Simulation summary

Task: estimate the HSEsol result for Sr2PbTiO6 (P4/mmm).
Answer: computed energy gap 1.58 eV

Task: estimate the vdW-DF-cx result for fcc Ca (at p = 4 GPa).
Answer: volume 34.3 Å³ per atom
In experiments on Ca (Fm-3m) at ambient pressure, the volume is 43.34 Å³/atom (diffraction).

Q: What does PBE give for dhcp Al?
A: The volume is 16.5 Å³ per atom.
In experiments on Al (Fm-3m), the volume is 16.41 Å³/atom (diffraction).

Task: estimate the PBEsol result for Fe2Co (R32) (-0.75% biaxial strain in the (0001) plane).
Answer: computed energy gap 0.00 eV

Q: What does PBEsol give for GaScYN<sub>3</sub> (#156)?
A: The incompressibility is 195 GPa.

Q: What does PBEsol give for ordered Sn<sub>0.5</sub>Si<sub>0.5</sub>O<sub>2</sub> (#5)?
A: The electron effective mass m* is 0.65 m₀.

Task: estimate the PBE result for CoNi3O4 (Cmmm) (+1% uniaxial strain along [001]).
Answer: total magnetic moment per atom 1.07 μ_B/atom

Q: What does MACE-MPA-0 (machine-learned potential) give for InPS<sub>4</sub> (#82) ((100) in-plane biaxial strain of -1.5%)?
A: The E<sub>strained</sub> − E<sub>unstrained</sub> is 1.470 meV/atom and the mean in-plane stress (negative in compression) is -0.636 GPa.